First-principles data

At the r2SCANh level, In₃Hf₄Ta₃O₂₀ (P2₁) shows a calculated direct gap Eg^dir of 4.45 eV, a density ρ of 9.32 g cm⁻³ and an energy relative to the most stable decomposition products of 47 meV atom⁻¹.
At the PBEsol+DMFT at 600 K, paramagnetic level, T′-lanthanum copper oxide (I4/mmm) (kelvin: 600) shows a long-time local moment from DMFT of 0.2 μ_B and a maximum instantaneous local moment along a single axis (DMFT) of 0.73 μ_B.
According to DFT (PBE), L12 Pd₃Sn (Pm3̄m) has a formation energy per atom of -0.50 eV atom⁻¹.
At the DFT (r2SCAN) level, ordered Rb₀.₅Na₀.₅FeO₂ (P2₁) shows a largest local moment of 3.50 μ_B, a μ0M of 0.00 T and a magnetic energy difference ΔE = E_other − EFM (lowest-energy other order) of -451 meV per magnetic atom.
At the DFT (r2SCAN) level, CuFe₂S₃ (Cc) shows a net magnetization of 0.00 Bohr magnetons per atom.
According to r2SCAN+rVV10, SnV2O5 (Pmmn) has a density ρ of 5.04 g cm⁻³, an energy relative to the most stable decomposition products of 97 meV atom⁻¹ and a cohesive energy (E_coh) of 5.77 eV atom⁻¹.
According to LAK, SrZn5P4 (I-4m2) has a cell volume per atom of 19.8 Å³/atom.
At the DFT (r2SCAN) level, CsCa(CO3)F (P-62m) shows a formation energy per atom of -2.62 eV atom⁻¹.
At the DFT (r2SCAN) level, Y2Re3Ru (Cmcm) shows a net magnetization of 0.00 Bohr magnetons per atom.
According to DFT (r2SCAN), (H₃O)Rb₂(HSO₄)(SO₄)·H₂O (P1) has a density ρ of 2.16 g cm⁻³, an energy relative to the most stable decomposition products of 29 meV atom⁻¹ and a cohesive energy (E_coh) of 3.94 eV atom⁻¹.
At the HSEsol level, Cs₂CuSbBr₆ (R3m) shows a net magnetization of 0.00 Bohr magnetons per atom.
According to DFT (PBE), Ta7V2O9 (P2/m) has a density ρ of 11.46 g cm⁻³, an energy relative to the most stable decomposition products of 34 meV atom⁻¹, a cohesive energy (E_coh) of 7.29 eV atom⁻¹ and a DOS(EF) of 0.42 per eV per atom.
According to DFT (r2SCAN), IrGe (Cmc21) has a cell volume per atom of 16.1 Å³/atom. As measured, IrGe (Pnma) has a volume of 15.37 Å³/atom (diffraction).
At the DFT (r2SCAN) level, NaRh3B2 (P6/mmm) shows a formation energy per atom of -0.40 eV atom⁻¹.
At the DFT (r2SCAN) level, LiMnP (Pnma) shows a calculated Eg of 0.82 eV.
According to r2SCAN+rVV10, Ba₂CdAu₂O₆ (P2/m) (no spin) has a density ρ of 7.44 g cm⁻³ and a cohesive energy (E_coh) of 4.27 eV atom⁻¹.
At the r2SCAN+U+rVV10 level, Cs₂NaCrCl₆ (Fm3̄m) shows a net magnetization of 0.00 Bohr magnetons per atom.
According to r2SCAN+rVV10, thallous iodide (Fm3̄m) has a net magnetization of 0.00 Bohr magnetons per atom.
At the r2SCAN+U level, RbFe₂F₇ (Ima2) shows a cell volume per atom of 14.6 Å³/atom.
At the DFT (r2SCAN) level, Ca₂YF₇ (Immm) shows a density ρ of 4.04 g cm⁻³, an energy relative to the most stable decomposition products of 84 meV atom⁻¹ and a cohesive energy (E_coh) of 5.70 eV atom⁻¹.
At the r2SCAN+U+rVV10 level, Mn₂CrBr₂Cl₄ (Pnnm) shows a net magnetization of 0.00 Bohr magnetons per atom.
At the DFT (PBE) level, ordered W₀.₇₅Mo₀.₂₅Al (P4mm) shows a formation energy per atom of -0.13 eV atom⁻¹.
At the r2SCAN+U level, Mn2SbO6 (P42/mnm) shows a largest local moment of 3.17 μ_B, a μ0M of 0.86 T, a Fermi-level spin polarization magnitude of 100 % and a magnetic energy difference ΔE = E_other − EFM (lowest-energy other order) of 30.4 meV per magnetic atom.
According to DFT (PBE), ErPt₃Si (P4mm) has a formation energy per atom of -1.06 eV atom⁻¹.
According to DFT (r2SCAN), 3R-indium zinc sulfide has a density ρ of 4.33 g cm⁻³, an energy relative to the most stable decomposition products of 69 meV atom⁻¹ and a cohesive energy (E_coh) of 3.34 eV atom⁻¹. In experiments on it, the density is 4.38 g/cm³ ((III)a layered polytype).
At the DFT (r2SCAN) level, HfIr₃B₄ (P6₃/m) shows a net magnetization of 0.00 Bohr magnetons per atom.
According to r2SCAN+rVV10, cubic antiperovskite Mg₃PN has a net magnetization of 0.00 Bohr magnetons per atom.
At the DFT (PBE) level, magnesium tungsten oxide (C2/m) shows a cell volume per atom of 19.9 Å³/atom. In experiments on MgWO4 (P2/c), the volume is 10.98 Å³/atom (diffraction).
According to DFT (r2SCAN), ordered Rb₀.₆Na₀.₄H (Immm) has a net magnetization of 0.00 Bohr magnetons per atom.
At the DFT (r2SCAN) level, La₃FeSb₅ (P6₃/mcm) shows a formation energy per atom of -0.92 eV atom⁻¹.
At the DFT (r2SCAN) level, ordered ZrSn₀.₅Ge₀.₅Te (P4/nmm) shows a cell volume per atom of 23.2 Å³/atom.
According to DFT (r2SCAN), NaBiO2 (C2/c) has a bulk modulus B of 48 GPa.